Simulation summary

Q: What does PBE give for Y_Hf (site 1 of 2) in ordered Hf0.75Zr0.25O2 (Amm2, no. 38) (site fraction 1/6)?
A: The total spin moment per cell is 0.995 Bohr magnetons and the maximum atom-resolved spin moment is 0.080 Bohr magnetons.

Task: estimate the r2SCAN result for a neutral Nb vacancy in ZrNbN2 (P-6m2) (36-atom cell).
Answer: DOS within ~0.4 eV of EF 0.353 states/eV per atom

Task: estimate the rev-vdW-DF2 result for Sb2SnTe4 (R-3m, no. 166).
Answer: volume 33 A^3/atom
When it is measured, the volume is 31.94 Å³/atom (diffraction).

Q: What does PBE give for the (110) surface of γ-TiAl (P4/mmm) (16.0 Å film)?
A: The computed bandgap is 0.0 eV.
As measured, bulk TiAl (phase not stated) has a band gap of 0 eV (metallic, no gap).

Q: What does PBEsol give for the (11-20) face of MoNaOS (R3m, no. 160) (d_slab = 7.6 Å)?
A: The E_vac − EF is 2.7 eV.

Task: estimate the PBEsol result for the (11-20) face of indium gallium aluminum antimonide (InGa2AlSb4) (R3m, no. 160) (d_slab = 8.8 Å).
Answer: valence band maximum below the vacuum level 4.7 eV

Task: estimate the HSE06@PBE result for a neutral S-on-Se antisite in ZrSnS3Se (P3m1) (24-atom cell).
Answer: computed largest energy gap near the Fermi level 1.408 eV and computed energy gap between occupied and unoccupied states 1.408 eV

Q: What does MACE-MPA-0 (machine-learned potential) give for GeSb2Se2Te2 (R-3m, no. 166) (remark: without LO-TO splitting)?
A: The highest-frequency Γ mode without LO–TO splitting is 163 cm-1.

Task: estimate the TPSS result for Al3In2As3Sb2 (Cm).
Answer: computed largest energy gap near the Fermi level 0.863 eV and computed energy gap between occupied and unoccupied states 0.863 eV

Task: estimate the PBEsol result for the (001) surface of α-NaVO3 (C2/c) (11.1 Å film).
Answer: surface energy 0.4 J/m2

Q: What does PBE give for ordered Cs0.5K0.5Br (R-3m, no. 166)?
A: The ΔHf is -1.9 eV atom⁻¹.

Task: estimate the PBEsol result for sodium lithium niobium oxide (NaLiNb2O6) (C2/c, no. 15) (remark: doubtful).
Answer: effective mass of electrons 3.98 m0